Calculated properties

r2SCAN+rVV10 run on C4H12Br4FeP in F-43m, cubic, +2% (001) biaxial strain finished: largest spin moment on one atom = 3.863 μB
DFT-HSE06 run on Sr2La2NiW2O12 in R-3m, at 20 GPa finished: largest spin moment on one atom = 1.667 μB [measured: Sr2La2NiW2O12 (R-3) at ambient pressure: ordered moment = 1.84 μB (for Ni, 1.7 K, neutron powder diffraction)]
DFT-PBEsol run on rock salt NiO, magnetic moments reversed on every other (111) plane finished: largest spin moment on one atom = 1.289 μB, energy relative to the ferromagnetic start = -262.1 meV per Ni atom [measured: NiO (Fm-3m): ordered moment = 1.81 μB (single crystal, for Ni, form factor extrapolated to Q = 0, neutron diffraction)]
HSE06+D3(BJ) run on VPtSe3Te in Cm, monoclinic, +1% (100) biaxial strain finished: largest spin moment on one atom = 1.390 μB
DFT-PBEsol run on NpBr4 in I41/amd, +2.25% biaxial strain in the (100) plane, other dimensions held finished: largest spin moment on one atom = 3.098 μB, energy relative to the unstrained cell = 6.751 meV/atom, mean in-plane stress, positive in tension = 1.517 GPa
MVS run on Pb2FeNbO6 in Fm-3m, cubic, +0.8% [110] uniaxial strain (remark: not the ground state) finished: largest spin moment on one atom = 4.156 μB [measured: unstrained PbFe0.5Nb0.5O3 (alloy, rhombohedral perovskite, R3): ordered moment = 0.8 μB (polycrystal, for Fe, 77 K, neutron diffraction)]
DFT-HSE06 run on CrGaF6 in R-3, rhombohedral finished: largest spin moment on one atom = 2.858 μB
DFT-HSE06 run on BaLaFeBiO6 in Cm, monoclinic finished: largest spin moment on one atom = 4.079 μB
mTASK run on Ce2S2Te in P-3m1 finished: largest spin moment on one atom = 0.969 μB
DFT-r2SCAN run on AgNi2IO6 in R3, rhombohedral, +1% (0001) biaxial strain (remark: not the ground state) finished: largest spin moment on one atom = 1.699 μB, energy relative to the unstrained cell = 1.910 meV/atom, mean in-plane stress, positive in tension = 2.643 GPa
TASK run on CsRbMgCrH6 in P3m1, trigonal, ferromagnetic order finished: largest spin moment on one atom = 2.130 μB
DFT (LDA) run on FePd4Au in Pmmm, orthorhombic, magnetic configuration: parallel finished: largest spin moment on one atom = 3.103 μB
PBEsol+U run on Sr2UMnO6 in Fm-3m, cubic finished: largest spin moment on one atom = 3.795 μB
SOGGA11 run on MnZnF4 in C2/c finished: largest spin moment on one atom = 4.662 μB
DFT-r2SCAN run on CuMoO4-III, -2% (001) biaxial strain finished: largest spin moment on one atom = 0.663 μB, energy relative to the unstrained cell = 6.266 meV/atom, mean in-plane stress, positive in tension = -4.358 GPa
PBEsol+SOC run on Cs2NaSmCl6 in Fm-3m, cubic, P = 4 GPa finished: largest spin moment on one atom = 4.955 μB, largest orbital moment on one atom, in size = 2.417 μB